DFT results

Measurements on GeSe2 (amorphous) find a density of 4.22 g/cm³. r2SCAN+rVV10 predicts that GeSe2 (germanium diselenide) in P63mc, no. 186 has a calculated density of 5.577 g/cm³, a mean nearest-neighbor separation of 2.557 Å, a length of lattice vector a of 3.597 Å, a unit-cell parameter c of 12.25 Å and a ⟨d⟩ from the Ge site to its 6 NNs of 2.558 Å. r2SCAN+SOC predicts that TaW3 in Immm, no. 71 (under biaxial strain of +2% in the (001) plane) has an atomic volume of 16.7 Å^3/atom. LDA predicts that CdMg2S6Zn3 in P3m1, no. 156 has an effective mass of electrons of 0.23 m₀. r2SCAN gives AuPd in I41/amd, no. 141 an atomic volume of 16.2 Å^3/atom. SCAN predicts that Al3AsNP in Imm2, no. 44 (at 7.5 gigapascals) has a computed energy gap of 0.94 eV. PET-OMat-S (machine-learned potential) predicts that C2GeSnV2 in P3m1, no. 156 (remark: without LO-TO splitting) has a highest optical phonon frequency at Γ of 592 cm^-1. PBEsol gives PtIr2CuAl4 in P4mm a near-Fermi-level density of states (DOS, window half-width ≈ 0.2 eV) of 0.295 states/eV per atom, a polycrystalline shear modulus in the Voigt-Reuss-Hill approximation of 65.96 GPa, a Young's modulus (Voigt–Reuss–Hill average) of 178.3 GPa, an elastic stiffness coefficient c11 of 236.0 GPa, an elastic stiffness coefficient c12 of 188.0 GPa and an elastic stiffness coefficient c13 of 177.5 GPa. PET-OMAD-S (machine-learned potential) gives Al2B4N3P3 in C222, no. 21 (remark: without LO-TO splitting) a highest optical phonon frequency at Γ of 880 cm^-1. LDA predicts that InPd3 in Pm-3m, no. 221 (under biaxial strain of +0.75% in the (111) plane) has a lowest zone-center optical phonon frequency (negative if imaginary) of 125.3 cm^-1. HSE06 gives SnGeSe3 in P21/c a computed energy gap of 1.50 eV. Experiment gives unstrained CaO (Fm-3m) a static permittivity of 11.8 (283 K, dielectric measurement at 2 MHz). r2SCAN gives rock salt quicklime in Fm-3m, no. 225 (under biaxial strain of -1.6% in the (111) plane) a low-frequency dielectric constant of 13.2. LDA (VWN) predicts that AlAs2In5Sb4 in P3m1, no. 156 has a computed energy gap of 0.00 eV. PBEsol gives CY3 in R-3m, no. 166 a length of lattice vector a of 3.542 Å, a unit-cell parameter c of 27.13 Å, a calculated density of 4.710 g/cm³ and a mean nearest-neighbor separation of 2.721 Å. PBEsol gives HfSn3O8 in P-4m2 (-0.5% uniaxial strain along [001]) (remark: without LO-TO splitting) a highest optical phonon frequency at Γ of 737 cm^-1. r2SCAN predicts that CsKNa3H5 in Cm has an atomic volume of 20.1 Å^3/atom. PBEsol gives AgBr3Pb in Pm, no. 6 (under biaxial strain of +1.2% in the (001) plane) a strain energy per atom of 0.927 meV/atom and a ⟨σ_∥⟩ (tension positive) of 0.346 GPa. LAK gives Ta2AlC MAX phase in P63/mmc (-3% biaxial strain in the (11-20) plane, other dimensions held) a near-Fermi-level density of states (DOS, window half-width ≈ 0.2 eV) of 0.255 states/eV per atom. PBEsol on HSE06 bands + SOC gives GeSi7 in I-42m an isotropically averaged electron mobility μ_e at 300 K of 846.6 cm2/V·s, an in-plane (basal) electron mobility at 300 K of 650.8 cm2/V·s, a mobility of electrons parallel to the c axis at T = 300 K of 1238 cm2/V·s, an orientation-averaged mobility of holes at 300 K of 762.1 cm2/V·s, a 300 K ab-plane hole mobility μ_h of 761.9 cm2/V·s and a c-axis μ_p at 300 K of 762.3 cm2/V·s. r2SCAN gives Al5As2P3 in R3m, no. 160 (under biaxial strain of +1.2% in the (0001) plane) a length of lattice vector a of 3.974 Å, a unit-cell parameter c of 47.81 Å, a calculated density of 2.878 g/cm³, a mean nearest-neighbor separation of 2.394 Å, a shortest bond length from As to its first coordination sphere of 2.443 Å and a longest As–X distance (X = first-shell neighbor) of 2.456 Å. PBEsol predicts that Sc5Al3N8 in R-3m has a lowest zone-center optical phonon frequency (negative if imaginary) of 86.53 cm^-1, an average ε_∞ of 9.065, a mean κ_lat (T = 300 K) of 20.99 W/(m·K), a lattice thermal conductivity perpendicular to the c axis at 300 K of 21.39 W/(m·K), a c-axis phonon thermal conductivity κ_ph at T = 300 K of 20.18 W/(m·K) and a direction-averaged lattice contribution to the thermal conductivity at 300 K with every element isotopically pure of 20.99 W/(m·K). OFR2 predicts that LaScNi2Sn2 in P-3m1 (at 3 GPa) has an atomic volume of 19.9 Å^3/atom. r2SCAN gives Al3N4Sc in R3m, no. 160 a lowest zone-center optical phonon frequency (negative if imaginary) of 97.55 cm^-1, an average ε_∞ of 4.918, a zero-frequency electronic refractive index (directional average) of 2.218 and a Δn (n_e − n_o) of -0.054. r2SCAN+D3(BJ) predicts that O4Sn3Zn in Amm2, no. 38 ((001)-plane biaxial strain: -3%, cell clamped out of plane) has a computed energy gap of 0.64 eV. LDA predicts that Co4Rh in I4/m, no. 87 (under biaxial strain of +1% in the (001) plane) has a near-Fermi-level density of states (DOS, window half-width ≈ 0.2 eV) of 1.529 states/eV per atom, a DOS spin polarization near E_F of -40.01 % and a maximum local spin moment of 1.673 μ_B. r2SCAN predicts that Ga2RhSc3 in P4/mmm, no. 123 has an electron-phonon interaction constant lambda of 0.340 and an electron mean free path at 300 K of 6.553 nm. r2SCAN predicts that A15 PtTi3 (under biaxial strain of -1% in the (111) plane) (remark: without LO-TO splitting) has a highest optical phonon frequency at Γ of 313 cm^-1. r2SCAN+rVV10 predicts that Mo2Se5Te3W2 in P3m1, no. 156 has a length of lattice vector a of 3.389 Å, a unit-cell parameter c of 27.07 Å, a calculated density of 8.247 g/cm³ and a mean nearest-neighbor separation of 2.583 Å. Measurements on MoP2 (Cmc21) find a = 3.145, b = 11.184, c = 4.984 Å (X-ray powder diffraction, on the paper's own axes). r2SCAN gives MoP2 (molybdenum diphosphide) in Cmc21, no. 36 (uniaxial strain ∥ [100]: -1%) a length of lattice vector a of 3.131 Å, a cell length b of 11.22 Å, a unit-cell parameter c of 5.013 Å, a calculated density of 5.957 g/cm³, a mean nearest-neighbor separation of 2.266 Å and a shortest bond length from Mo to its first coordination sphere of 2.476 Å. HSE06 predicts that AgAu4Sn in F-43m, no. 216 has an enthalpy of formation of 0.03 eV/atom. PBEsol predicts that Ac4N2TeSeI2 in Cm has a computed energy gap of 0.92 eV. PBEsol predicts that AsHgLiMg in F-43m, no. 216 has a lowest zone-center optical phonon frequency (negative if imaginary) of 72.56 cm^-1. HISS gives V4WZr in F-43m, no. 216 a computed energy gap of 0.00 eV.